[r2SCAN] Hf₂NbO₈Ti in Cmm2: largest local spin magnetic moment μ_spin = 0.481 μ_B
[r2SCAN] LiNbO3-type NiO₃Ti, -1% biaxial strain in the (0001) plane: largest local spin magnetic moment μ_spin = 1.590 μ_B, strain energy = 2.339 meV/atom, average of the two in-plane principal stresses (tension taken as positive) = -3.501 GPa; vs lab value: unstrained NiO3Ti (ilmenite, R-3): ordered moment 2.25 μB (for Ni)
[PBE] La2Ni7AlGe2 in P2/m: largest local spin magnetic moment μ_spin = 0.000 μ_B
[PBE] LiMoO₈P₂ in P2₁/c, -1.5% uniaxial strain along [100]: largest local spin magnetic moment μ_spin = 0.851 μ_B, strain energy = 1.316 meV/atom, uniaxial stress σ (positive in tension) = -1.983 GPa
[HSE03] MnS in Cmc2₁: largest local spin magnetic moment μ_spin = 4.317 μ_B; vs lab value: MnS (α, Fm-3m): ordered moment 5 μB (for Mn, low temperature, neutron diffraction)
[PBE] WCrRuB2 in Pnnm: largest local spin magnetic moment μ_spin = 0.410 μ_B
[rev-vdW-DF2] F₆In₂KMo in Fm3̄m: largest local spin magnetic moment μ_spin = 2.570 μ_B
[HSE06] MnTe₂Zn in Cm, on the lattice of CdMnTe2: largest local spin magnetic moment μ_spin = 4.464 μ_B
[HSE06] ErGdO₈V₂ in I4̄m2: largest local spin magnetic moment μ_spin = 6.892 μ_B
[PBEsol+U] CdCl₄Mn, 2D form, +3.6% biaxial strain in its plane: largest local spin magnetic moment μ_spin = 4.654 μ_B, strain energy = 12.81 meV/atom, average in-plane stress σ2D (+ tensile, − compressive) = 1.365 N/m
[PBEsol+U] La2NiSnO6 in Fm-3m, at 10 GPa: largest local spin magnetic moment μ_spin = 1.650 μ_B
[r2SCAN] AlFeO₄V in Imma: largest local spin magnetic moment μ_spin = 3.710 μ_B
[PBE] HfO₈Ti₂V in Pmm2: largest local spin magnetic moment μ_spin = 1.137 μ_B
[r2SCAN] farringtonite-type Co₃O₈P₂ in P2₁/c: largest local spin magnetic moment μ_spin = 2.750 μ_B; vs lab value: ordered moment 3.77 μB (single crystal, for Co, 4.2 K, single-crystal neutron diffraction)
[PBE] Lu₂Ni₁₂P₇ in P6̄: largest local spin magnetic moment μ_spin = 0.000 μ_B
[r2SCAN] BCsNiO₃ in P2₁2₁2₁: largest local spin magnetic moment μ_spin = 1.640 μ_B
[PBE+U] Bi2Mn4O11 in C2/m: largest local spin magnetic moment μ_spin = 3.050 μ_B
[PW91] Co₃Ga₃MnPb in R3, -1% biaxial strain in the (0001) plane: largest local spin magnetic moment μ_spin = 3.035 μ_B
[HSEsol] F₂GeNi₂O₄ in Pnma: largest local spin magnetic moment μ_spin = 0.883 μ_B
[r2SCAN] AuCo₂NaO₃ in P2₁2₁2₁: largest local spin magnetic moment μ_spin = 2.550 μ_B
[r2SCAN] Ga₅La₃MnO₁₄ in P321: largest local spin magnetic moment μ_spin = 2.910 μ_B
[PBEsol] NaV2O5 in Pmmn: largest local spin magnetic moment μ_spin = 0.347 μ_B
[PBE+U] Cd₃Eu₃RhY₇ in P6₃/mmc: largest local spin magnetic moment μ_spin = 6.800 μ_B
[HSEsol] CsCrP2Se7 in C2, at 0.5 GPa: largest local spin magnetic moment μ_spin = 3.089 μ_B
[PBE] Co₉Mn₃Si in P6₃/mmc: largest local spin magnetic moment μ_spin = 2.060 μ_B
[PBE] RuPdGe in P4/nmm (remark: doubtful): largest local spin magnetic moment μ_spin = 0.143 μ_B
[PBE+U] LaNi2VO7 in Pmmn: largest local spin magnetic moment μ_spin = 1.800 μ_B
[PBE0] Li2CoCl4 in Cmmm, +1.6% uniaxial strain along [100]: largest local spin magnetic moment μ_spin = 2.658 μ_B; vs lab value: unstrained Li2CoCl4 (Cmmm): ordered moment 2.1 μB (for Co, 1.5 K, zero-field neutron powder diffraction)
[PBEsol] FeLa2BiO6 in R-3, +1.6% uniaxial strain along [1-100]: largest local spin magnetic moment μ_spin = 3.731 μ_B, strain energy = 1.556 meV/atom, uniaxial stress σ (positive in tension) = 2.208 GPa
[PBE+U] BiMnO₅Sn in C2/m: largest local spin magnetic moment μ_spin = 1.970 μ_B
[PBE] rhombohedral BiFeO3 in R3c, -0.5% biaxial strain in the (0001) plane: largest local spin magnetic moment μ_spin = 3.696 μ_B, strain energy = 0.672 meV/atom, average of the two in-plane principal stresses (tension taken as positive) = -1.423 GPa; vs lab value: BiFeO3 (R3c): ordered moment 3.9 μB (for Fe, give or take 0.2, including the spin that spreads onto neighbouring oxygen, at 5 K, by inelastic neutron scattering, on a single crystal)
[SCAN] AlBi₂FeO₆ in P4/mmm (remark: doubtful): largest local spin magnetic moment μ_spin = 3.966 μ_B